DFT results

At the DFT-r2SCAN level, Ge1 Si4 Sn1 (space group Cm) shows a mean atomic volume of 24 A^3/atom.
According to DFT-PBEsol, LiTi<sub>2</sub>O<sub>4</sub> spinel (+1.5% biaxial strain in the (001) plane) has a mean atomic volume of 11 A^3/atom. Experimentally, unstrained LiTi2O4 (Fd-3m) has a volume of 10.55 Å³/atom (diffraction).